DFT results

| Compound | Symmetry | Case | Theory | Remark | Result | experimental value |
|---|---|---|---|---|---|---|
| HfGeSi2O8 | No. 71 | - | HSE06 | - | calculated widest gap near the Fermi level 4.550 eV; calculated gap between filled and empty levels 4.550 eV | - |
| powellite (CaMoO4) | - | ruthenium-on-molybdenum substitution, 1 in 4 | HSE06 | doubtful | calculated widest gap near the Fermi level 2.392 eV | undoped CaMoO4 (tetragonal scheelite, I41/a): band gap = 4.5 eV (single crystal, optical absorption) |
| WMo3S4Se4 | No. 187 | neutral sulfur on the selenium site (next to 3 Mo), 36-atom cell | HSE06+D3(BJ) | - | calculated widest gap near the Fermi level 1.163 eV; calculated gap between filled and empty levels 1.163 eV | - |
| SrCuBiS3 | No. 63 | - | HSE06 | - | calculated widest gap near the Fermi level 2.365 eV; calculated gap between filled and empty levels 2.365 eV | - |
| W3MoS6Se2 | No. 187 | neutral selenium on the sulfur site (site 3 of 3), 36-atom cell | LDA | - | calculated widest gap near the Fermi level 0.358 eV; calculated gap between filled and empty levels 0.358 eV | - |
| PbCd3S4 | Pm | neutral Cd vacancy (site 1 of 3), 32-atom cell | r2SCAN+rVV10 | - | calculated widest gap near the Fermi level 0.669 eV; calculated gap between filled and empty levels 0.347 eV | - |
| hexagonal CdTe | - | tantalum-on-cadmium substitution, 1 in 18 | r2SCAN+D3(BJ)-ATM | doubtful: the moment doesn't fit the electron count, so bands are partly filled on this k-mesh | calculated widest gap near the Fermi level 0.785 eV; calculated gap between filled and empty levels 0.000 eV | CdTe (P63mc): band gap = 1.47 eV (film, UV-Vis absorption) |
| Rb2ScAgF6 | Fm-3m | - | HSE06 | - | calculated widest gap near the Fermi level 5.160 eV; calculated gap between filled and empty levels 5.160 eV | - |
| LiNbO3-type ZnSnO3 | R3c | Mn substituting for Sn, 1 in 8 | PBE0 | - | calculated widest gap near the Fermi level 4.211 eV; calculated gap between filled and empty levels 4.211 eV; net spin moment of the cell 3 μB; largest spin moment on one atom 2.828 μB | undoped ZnSnO3 (R3c): band gap = 3.4 eV |
| tetragonal SrTiO3 | No. 140 | arsenic-on-oxygen substitution (6-fold site), 1 in 24 | HSE06 | - | calculated widest gap near the Fermi level 0.979 eV; calculated gap between filled and empty levels 0.000 eV; net spin moment of the cell 1 μB; largest spin moment on one atom 0.424 μB | undoped SrTiO3 (perovskite, I4/mcm): band gap = 3.22 eV (single crystal, 8 K, photoluminescence) |
| Ca3MgO4 | Pmmm | neutral Mg vacancy, 32-atom cell | LAK | - | calculated widest gap near the Fermi level 4.688 eV; calculated gap between filled and empty levels 0.000 eV | - |
| CdZn3S3Se | No. 156 | neutral zinc monovacancy (next to 1 S and 3 Se), 32-atom cell | TASK | - | calculated widest gap near the Fermi level 2.962 eV; calculated gap between filled and empty levels 0.000 eV | - |
| SrAlVO5 | No. 15 | - | HSE06 | - | calculated widest gap near the Fermi level 3.872 eV; calculated gap between filled and empty levels 3.872 eV | - |
| chalcopyrite ZnSnN2 | - | - | B1WC | - | calculated widest gap near the Fermi level 1.082 eV; calculated gap between filled and empty levels 1.082 eV | - |
| Sc2In3Ga3N8 | No. 156 | neutral indium monovacancy (site 3 of 3), 48-atom cell | HSE06 | - | calculated widest gap near the Fermi level 0.712 eV; calculated gap between filled and empty levels 0.712 eV; net spin moment of the cell 3 μB; largest spin moment on one atom 0.752 μB | - |
| MgGa2SnN4 | Pm | - | HSE06 | - | calculated widest gap near the Fermi level 2.158 eV; calculated gap between filled and empty levels 2.158 eV | - |
| Hg2SO4 | No. 13 | - | B3LYP | - | calculated widest gap near the Fermi level 3.419 eV; calculated gap between filled and empty levels 3.419 eV | - |
| MgCd3SeTe3 | No. 160 | neutral selenium monovacancy, 32-atom cell | DD-r2SCANH | - | calculated widest gap near the Fermi level 2.008 eV; calculated gap between filled and empty levels 2.008 eV | - |
| InAl6Sb7 | No. 160 | gallium-on-indium substitution, 1 in 4 | r2SCAN+D3(BJ)-ATM | - | calculated widest gap near the Fermi level 1.234 eV; calculated gap between filled and empty levels 1.234 eV | - |
| LaAgMo2O8 | No. 82 | - | DD-RSH-CAM | - | calculated widest gap near the Fermi level 5.470 eV; calculated gap between filled and empty levels 5.470 eV | - |
| In6GaP7 | P1 | - | HSE06 | - | calculated widest gap near the Fermi level 1.512 eV; calculated gap between filled and empty levels 1.512 eV | - |
| In2S2Te | No. 109 | - | HSE06 | - | calculated widest gap near the Fermi level 2.452 eV; calculated gap between filled and empty levels 2.452 eV | - |
| RbNa2AcI6 | No. 146 | neutral sodium monovacancy (site 2 of 2), 30-atom cell | HSE06 | - | calculated widest gap near the Fermi level 4.779 eV; calculated gap between filled and empty levels 0.000 eV; net spin moment of the cell 1 μB; largest spin moment on one atom 0.127 μB | - |
| MgZn3S2Se2 | P3m1 | As substituting for S (site 2 of 4), 1 in 12 | r2SCAN | doubtful: the moment doesn't fit the electron count, so bands are partly filled on this k-mesh | calculated widest gap near the Fermi level 1.761 eV; calculated gap between filled and empty levels 0.000 eV | - |
| lonsdaleite Si | - | - | r2SCAN | - | calculated widest gap near the Fermi level 0.613 eV; calculated gap between filled and empty levels 0.613 eV | band gap = 1.2 eV (4-layer polytype, optical transmission) |
| monoclinic ZnAs2 | - | - | HSE06 | - | calculated widest gap near the Fermi level 0.966 eV; calculated gap between filled and empty levels 0.966 eV | band gap = 1.05 eV (monoclinic, exciton optical spectroscopy) |
| Be2H4BNO3F2 | R3 | - | rVV10 | - | calculated widest gap near the Fermi level 5.672 eV; calculated gap between filled and empty levels 5.672 eV | Be2H4BNO3F2 (R32): optical gap = 8.12 eV (UV absorption edge) |
| MgCN2 | No. 166 | tungsten-on-magnesium substitution, 1 in 13 | OFR2 | - | calculated widest gap near the Fermi level 2.046 eV; calculated gap between filled and empty levels 0.000 eV | - |
| ScInAlN3 | No. 15 | - | TASK | - | calculated widest gap near the Fermi level 2.859 eV; calculated gap between filled and empty levels 2.859 eV | - |
| Ca2PdH4 | No. 139 | - | r2SCAN | - | calculated widest gap near the Fermi level 0.478 eV; calculated gap between filled and empty levels 0.478 eV | - |
| MgFe2O4 | P2/m | - | revPBE0 | doubtful: a label or description may not fit the structure that was computed | calculated widest gap near the Fermi level 4.886 eV; calculated gap between filled and empty levels 4.886 eV; largest spin moment on one atom 3.993 μB | MgFe2O4 (spinel, Fd-3m): ordered moment = 3.89 μB (for Fe, Fe3+ on tetrahedral A site, 14 mol% Mg on A sites, neutron diffraction) |
| BiGaO2S | No. 99 | tellurium-on-sulfur substitution, 1 in 6 | DD-PBE0 | - | calculated widest gap near the Fermi level 1.900 eV; calculated gap between filled and empty levels 1.900 eV | - |